Simulation summary

Task: estimate the r²SCAN+rVV10 result for BaB2S4 (space group Cc).
Answer: cell volume per atom 21.0 Å^3/atom
As measured, it has a volume of 20.99 Å³/atom (diffraction).

Task: estimate the HSE result for CuCd2GaTe4 (space group No. 121).
Answer: theoretical smallest direct band-gap energy Eg,dir 1.33 eV and theoretical electronic band gap Eg with SOC included 1.06 eV